Calculated properties

1. Ca3In2As4 in Pnnm, orthorhombic, +1.5% biaxial strain in the (010) plane: DFT (PBEsol) lattice constant a 6.615 Å, lattice constant b 15.89 Å, lattice constant c 4.391 Å, density 4.674 g/cm³, mean distance to the nearest neighbour 2.775 Å, shortest distance from As to its first shell of neighbours 2.665 Å; vs experimental value: Ca3In2As4 (Pnnm): a = 6.595 Å (crystal structure determination, on the paper's own axes); unstrained Ca3In2As4 (orthorhombic): density 4.69 g/cm³ (calculated from X-ray cell)
2. Ta2Mo3Co3 in Amm2, at 7.5 GPa: DFT (PBE) lattice constant a 4.341 Å, lattice constant b 5.171 Å, lattice constant c 10.05 Å, density 12.17 g/cm³, mean distance to the nearest neighbour 2.561 Å, shortest distance from Co to its first shell of neighbours 2.551 Å
3. IrCu2Al3 in Cmmm: r2SCAN meta-GGA lattice constant a 4.199 Å, lattice constant b 12.55 Å, lattice constant c 2.980 Å, density 8.465 g/cm³, mean distance to the nearest neighbour 2.554 Å, shortest distance from Al to its first shell of neighbours 2.548 Å
4. Pt5Al3 in Pbam, orthorhombic, +2.4% biaxial strain in the (001) plane: DFT (PBEsol) lattice constant a 5.540 Å, lattice constant b 11.02 Å, lattice constant c 3.846 Å, density 14.95 g/cm³, mean distance to the nearest neighbour 2.588 Å, shortest distance from Pt to its first shell of neighbours 2.552 Å; vs experimental value: Pt5Al3 (Ge3Rh5 type, Pbam): a = 5.417, b = 10.704, c = 3.956 Å (powder XRD with LaB6 standard, on the paper's own axes); unstrained Pt5Al3 (Pbam): density 15.342 g/cm³ (X-ray)
5. Pt2Pd2GeSi3 in Pm: DFT-LDA lattice constant a 5.566 Å, lattice constant b 3.559 Å, lattice constant c 5.967 Å, density 10.68 g/cm³, mean distance to the nearest neighbour 2.417 Å, β of the conventional cell 90.22 °
6. Ga4P3As in Amm2, +0.75% uniaxial strain along [100]: DFT (PBEsol) lattice constant a 3.915 Å, lattice constant b 7.768 Å, lattice constant c 10.94 Å, density 4.459 g/cm³, mean distance to the nearest neighbour 2.366 Å, shortest distance from P to its first shell of neighbours 2.351 Å
7. BeZnSeTe in P3m1, trigonal, -1.5% biaxial strain in the (0001) plane: DFT (PBEsol) lattice constant a 3.897 Å, lattice constant c 6.628 Å, density 5.351 g/cm³, mean distance to the nearest neighbour 2.380 Å, shortest distance from Te to its first shell of neighbours 2.429 Å, longest distance from Te to its first shell of neighbours 2.526 Å
8. polar orthorhombic HfO2 in Pca21, orthorhombic, -1.6% uniaxial strain along [010]: DFT (PBEsol) lattice constant a 5.233 Å, lattice constant b 4.918 Å, lattice constant c 5.041 Å, density 10.78 g/cm³, mean distance to the nearest neighbour 2.045 Å, shortest distance from Hf to its first shell of neighbours 2.015 Å; vs experimental value: unstrained HfO2 (phase not stated): density 10 g/cm³
9. Mo3Mn20C6 in Fm-3m, cubic: DFT (PBE) lattice constant a 10.50 Å
10. beta-Sb2Te3 in C2/m, at 1 GPa: PBE+D3(BJ) lattice constant a 15.01 Å, lattice constant b 4.209 Å, lattice constant c 9.450 Å, density 6.989 g/cm³, mean distance to the nearest neighbour 2.886 Å, shortest distance from Sb to its first shell of neighbours 2.875 Å; vs experimental value: Sb2Te3 (R-3m) at ambient pressure: density 6.5 g/cm³ (300 K)
11. ordered PtGe0.375Si0.625 in Pm, monoclinic, -1% biaxial strain in the (001) plane: DFT (PBE) lattice constant a 5.656 Å, lattice constant b 3.626 Å, lattice constant c 12.29 Å, density 12.64 g/cm³, mean distance to the nearest neighbour 2.447 Å, shortest distance from Si to its first shell of neighbours 2.405 Å
12. ordered Hg0.5Zn0.5S in P2, monoclinic, +1.2% uniaxial strain along [001]: DFT (PBEsol) lattice constant a 6.785 Å, lattice constant b 3.874 Å, lattice constant c 9.062 Å, density 6.903 g/cm³, mean distance to the nearest neighbour 2.381 Å, shortest distance from S to its first shell of neighbours 2.293 Å
13. Tl2NiF5 in Cmcm, orthorhombic: PBE+U lattice constant a 6.040 Å, lattice constant b 14.38 Å, lattice constant c 6.071 Å
14. PbSnSeTe in P4/mmm, tetragonal, -1% biaxial strain in the (001) plane: DFT (PBEsol) lattice constant a 4.360 Å, lattice constant c 6.203 Å, density 7.497 g/cm³, mean distance to the nearest neighbour 3.083 Å, shortest distance from Sn to its first shell of neighbours 3.083 Å, longest distance from Sn to its first shell of neighbours 3.102 Å
15. ordered Cd3P0.5As1.5 in R-3m, rhombohedral: DFT (PBEsol) lattice constant a 8.812 Å, lattice constant c 11.10 Å, density 6.206 g/cm³, mean distance to the nearest neighbour 2.682 Å
16. ordered Ge0.0625Si0.9375 in Amm2, orthorhombic: r2SCAN meta-GGA lattice constant a 7.717 Å, lattice constant b 7.711 Å, lattice constant c 10.89 Å, density 2.530 g/cm³, mean distance to the nearest neighbour 2.355 Å, shortest distance from Ge to its first shell of neighbours 2.391 Å
17. Hf2ZrTiO8 in P2, -1% biaxial strain in the (001) plane: DFT (PBEsol) lattice constant a 5.494 Å, lattice constant b 5.500 Å, lattice constant c 5.907 Å, density 6.548 g/cm³, mean distance to the nearest neighbour 1.988 Å, shortest distance from Ti to its first shell of neighbours 1.941 Å
18. ZrNbC2 in R-3m, rhombohedral, +0.75% uniaxial strain along [0001]: DFT (PBE) lattice constant a 3.229 Å, lattice constant c 16.04 Å, density 7.158 g/cm³, mean distance to the nearest neighbour 2.277 Å, shortest distance from C to its first shell of neighbours 2.259 Å, longest distance from C to its first shell of neighbours 2.331 Å
19. AgCu2Al3 in P2/m, monoclinic: r2SCAN meta-GGA lattice constant a 4.491 Å, lattice constant b 2.820 Å, lattice constant c 6.754 Å, density 6.131 g/cm³, mean distance to the nearest neighbour 2.610 Å, β of the conventional cell 90.14 °
20. rutile SnO2 in P42/mnm, at 5 GPa: DFT (PBEsol) lattice constant a 4.724 Å, lattice constant c 3.203 Å, density 7.003 g/cm³, mean distance to the nearest neighbour 2.043 Å, mean distance from the Sn site to its 6 nearest neighbours 2.055 Å; vs experimental value: SnO2 (rutile, P42/mnm) at ambient pressure: a = 4.737, c = 3.186 Å (298 K); SnO2 (tetragonal, P42/mnm) at ambient pressure: density 6.9 g/cm³
21. Cs3CoBr5 in I4/mcm, tetragonal, no spin: DFT (PBE) lattice constant a 9.917 Å, density 3.851 g/cm³, mean distance to the nearest neighbour 2.954 Å; vs experimental value: Cs3CoBr5 (tetragonal, I4/mcm): a = 9.62, c = 15.16 Å
22. Y3InN4 in R-3m, rhombohedral, -1.6% uniaxial strain along [0001]: r2SCAN meta-GGA lattice constant a 3.454 Å, lattice constant c 32.52 Å, density 6.486 g/cm³, mean distance to the nearest neighbour 2.404 Å, shortest distance from Y to its first shell of neighbours 2.392 Å, longest distance from Y to its first shell of neighbours 2.438 Å
23. Ba2ErNi4O8 in Cmmm, orthorhombic: PBE+U lattice constant a 3.975 Å, lattice constant b 26.85 Å, lattice constant c 3.880 Å
24. LiAsF6 in R-3, rhombohedral: r2SCAN meta-GGA (remark: doubtful: two programs disagree under PBEsol) lattice constant a 4.888 Å; vs experimental value: a = 5.016, c = 13.028 Å (powder XRD)